Calculated properties

Compound & Symmetry & Case & experiment & Method & Remark & Result \\
\hline
MnCo2Sn & #225 & Sn-site Li (Li_Sn), substituted fraction x = 1/8 & - & PBEsol+DMFT & - & largest lasting moment of a d shell in the paramagnet 3.539 μB; largest instantaneous moment of a d shell 3.690 μB \\
VW3Se8 & #25 & neutral W vacancy (Vac_W) (site 3 of 3), 24-site supercell & - & DFT-PBEsol & doubtful & net spin moment of the cell 0.000 μB \\
TaIr4Al5 & #123 & - & - & DFT-HSE06 & - & density of states within about 0.4 eV of the Fermi level 0.175 states/eV per atom \\
Ca2LaAgF8 & #139 & - & - & DFT-PBEsol & - & calculated widest gap near the Fermi level 3.408 eV; calculated gap between filled and empty levels 3.408 eV \\
Nb3Rh7 & #12 & (100) facet, 20.6-Å-thick slab & - & DFT (LDA) & - & calculated band gap 0.00 eV \\
SrCaO2 & P4/mmm & (110) surface, 12.4 Å film & - & rigid-ion Morse (force field) & - & surface energy 0.61 J/m2 \\
Zr7CrN8 & #166 & neutral Zr vacancy (V_Zr) (site 1 of 4), relative to the pure elements, supercell of 48 atoms & - & PET-OMat-S (machine-learned potential) & - & formation energy 2.97 eV \\
MgRuIrGe & #216 & (110) facet, 6.4-Å-thick slab & - & MS1 & - & calculated band gap 0.00 eV \\
ordered YSc1.5Ga0.5N3 & #12 & - & - & SCAN & doubtful: it includes the strain energy of another functional's geometry & formation energy -1.72 eV/atom \\
reidite (zirconium silicate) & - & O-site H (H_O), substituted fraction x = 1/16 & undoped ZrSiO4 (I41/amd): band gap 7.1 eV (estimate from synchrotron-excited luminescence spectra) & DFT-PBEsol & - & calculated widest gap near the Fermi level 3.420 eV; calculated gap between filled and empty levels 0.271 eV \\
Ir8Co & #139 & (100) facet, 12.1-Å-thick slab & - & DFT-PBEsol & - & net magnetic moment 0.11 μB/atom \\
Ti5VC2N4 & #8 & Ti-site Hf (Hf_Ti) (site 4 of 5), substituted fraction x = 1/15 & - & mBEEF & - & density of states within about 0.4 eV of the Fermi level 0.365 states/eV per atom \\
Mg3Zr & #123 & neutral Kr interstitial (Kr_i), 48-site supercell & - & DFT-r2SCAN & - & density of states within about 0.4 eV of the Fermi level 0.534 states/eV per atom \\
Ru3Rh2CoAl6 & #71 & (001) facet, 18.8-Å-thick slab & - & DFT-PBEsol & - & surface energy 2.47 J/m2 \\
MgZn2-type BaMg2 & - & neutral Mg vacancy (V_Mg) (6-fold site), 36-site supercell & - & DFT-HSE06 & - & density of states within about 0.4 eV of the Fermi level 0.700 states/eV per atom \\
BaMgAsF & P4/nmm & Ge substituting for As, 1 in 8 & - & DFT-PBEsol & - & calculated widest gap near the Fermi level 1.073 eV; calculated gap between filled and empty levels 0.000 eV \\
HfPt8 & I4/mmm & - & - & DFT-r2SCAN & - & density of states within about 0.2 eV of the Fermi level 0.878 states/eV per atom \\
delafossite ScCuO2 & #166 & Cu-site Cd (Cd_Cu), substituted fraction x = 1/7 & undoped ScCuO2 (3-layer polytype, R-3m): optical gap 3.88 eV (powder, UV-vis absorption spectra) & r²SCAN+rVV10 & - & calculated widest gap near the Fermi level 1.245 eV; calculated gap between filled and empty levels 0.000 eV \\
Pb4SnSe2Te3 & #8 & (010) facet, 4.4-Å-thick slab & - & DFT-HSE06 & - & calculated smallest direct gap 1.847 eV \\
KHSeO3 (potassium hydrogen selenite) & #2 & (110) facet, 10.0-Å-thick slab & - & DFT-HSE06 & - & surface energy 0.18 J/m2 \\
WAlO4 & Cmmm & (010) surface, 6.6 Å film & - & DFT-HSE06 & - & calculated band gap 0.00 eV \\
Sc2Cu2Zn3 & C2/m & - & - & HSE12s & - & density of states within about 0.2 eV of the Fermi level 0.446 states/eV per atom \\
NiCu2Al & I4/mmm & Ge substituting for Al, 20% Ge & - & DFT (LDA) & - & density of states within about 0.4 eV of the Fermi level 0.419 states/eV per atom \\
ordered Mg0.4Zn0.6S0.8Se0.2 & #119 & S-site P (P_S) (next to 4 Zn), substituted fraction x = 1/12 & - & DFT-PBEsol & - & calculated widest gap near the Fermi level 1.897 eV; calculated gap between filled and empty levels 0.000 eV \\
Al2B2P3Sb & R3m & - & - & PET-OMat-S (machine-learned potential) & - & bulk modulus 95 GPa \\
Ni4Au2Si7 & - & thin (001)-oriented layer, ~8 Å thick & - & DFT-HSE06 & - & calculated band gap 0.00 eV \\
Ru4IrRh3Co6 & #6 & - & - & DFT-PBEsol & - & net magnetic moment 0.78 μB/atom \\
CuGe2P3 & Imm2 & - & - & r²SCAN+rVV10 & - & density of states within about 0.2 eV of the Fermi level 0.048 states/eV per atom \\
La7RuPt4 & #8 & Pt-site Co (Co_Pt) (site 4 of 4), substituted fraction x = 1/12 & - & DFT-PBEsol & - & substitution energy 2.16 eV \\
Cs2TlMnCl6 & #225 & (110) facet, 11.2-Å-thick slab & - & DFT-HSE06 & - & density of states within about 0.2 eV of the Fermi level 0.104 states/eV per atom; spin polarisation near the Fermi level 100 %; largest spin moment on one atom 4.464 μB \\
V3W3N4 & #99 & - & - & DFT-r2SCAN & - & formation energy -0.72 eV/atom \\
AgAlO2 (silver aluminate) & #122 & (110) facet, 8.7-Å-thick slab & - & DFT (LDA) & doubtful: it includes the strain energy of another functional's geometry & surface energy 1.59 J/m2 \\